Calculated properties

InGeTe3 (space group R-3) was studied in a calculation of effective masses (r²SCAN on HSE06+D3's structure, without spin-orbit coupling), where its minimum eigenvalue of the hole effective-mass tensor equals 0.42 mₑ, its largest principal effective mass of holes equals 0.63 mₑ, its splitting between the top two valence bands at the VBM equals 0.53 eV, its minimum energy separation to the next conduction band for states near the CBM equals 1.10 eV, its smallest energy separation to the next band among states near the valence band maximum equals 0.05 eV and its larger of mean m_e* and mean m_h* at the r²SCAN level equals 0.48 mₑ.

GaSnO(BO₃) (space group #62) was studied in r2SCAN, where its electron density-of-states effective mass equals 5.60 mₑ, its smallest principal value of the conduction-band effective mass tensor equals 0.47 mₑ, its largest principal value of the conduction-band effective mass tensor equals 3.43 mₑ, its energy separation to the next conduction band at the CBM equals 0.58 eV, its hole DOS mass equals 2.09 mₑ and its minimum eigenvalue of the hole effective-mass tensor equals 1.03 mₑ.

ZnP₂S₃ (space group #143) was studied in r²SCAN+rVV10, where its ρ_calc equals 2.70 g/cm³, its signed distance to the hull of all other phases (positive above) equals 49 meV per atom and its E_coh per atom equals 3.40 eV per atom.

In the lab, BaCd2As2 (P-3m1) shows a band gap of 0.73 eV (powder, photoluminescence). Within r²SCAN+rVV10, BaCd₂As₂ (space group #194) is found to have a computed energy band gap of 0.4 eV.

TaSbO₄ (space group #15) was studied in DD-RSH-CAM with spin-orbit coupling, where its computed DD-RSH-CAM minimum direct gap minus fundamental gap equals 0.07 eV.

CaPaP₂ (space group #227) was studied in r2SCAN, where its ρ_calc equals 5.85 g/cm³, its signed distance to the hull of all other phases (positive above) equals 34 meV per atom, its E_coh per atom equals 5.25 eV per atom and its Fermi-level density of states equals 0.69 per eV per atom.

Within a learned potential, at 300 K with vibrations, on a structure that the potential relaxed and DFT didn't, TbHg3 (space group P63/mmc) is found to have a V(300 K) from an ML potential including phonons of 22.91 Å^3/atom.

Within HSE06+D3, AuAlS3 (space group Pmma) is found to have a total magnetic moment per atom of 0.0 μB/atom.

SrSn₃ (space group #107) was studied in r2SCAN, where its ρ_calc equals 5.98 g/cm³, its signed distance to the hull of all other phases (positive above) equals 104 meV per atom, its E_coh per atom equals 3.24 eV per atom and its Fermi-level density of states equals 0.33 per eV per atom.

Within r²SCAN+rVV10, RbCd₆ (space group #162) is found to have a total magnetic moment per atom of 0.0 μB/atom.

Tl₂BiIBr₄ (space group #62) was studied in r²SCAN+rVV10 (remark: without LO-TO splitting), where its highest phonon wavenumber at q = 0 (without LO–TO splitting) equals 157 1/cm.

Li2HCl (space group R-3m) was studied in r2SCAN, where its volume per atom equals 13 Å^3/atom.

In experiments on InTe (P63/mmc), the band gap is 2.1 eV (film, 1 layer, scanning tunnelling spectroscopy). indium(II) telluride (space group #194) was studied in HSE06, where its computed energy band gap equals 1.3 eV.

Within r2SCAN, Th₂RhIrP₂ (space group #44) is found to have a ρ_calc of 11.38 g/cm³, a signed distance to the hull of all other phases (positive above) of 4 meV per atom, an E_coh per atom of 6.63 eV per atom and a Fermi-level density of states of 0.53 per eV per atom.

Within r2SCAN, La₃YI₂O₁₂Cl₂ (space group #3) is found to have a volume per atom of 16 Å^3/atom.

LiBe2AlS4 (space group I-42m) was studied in r2SCAN, where its ΔH_f equals -1.3 eV per atom.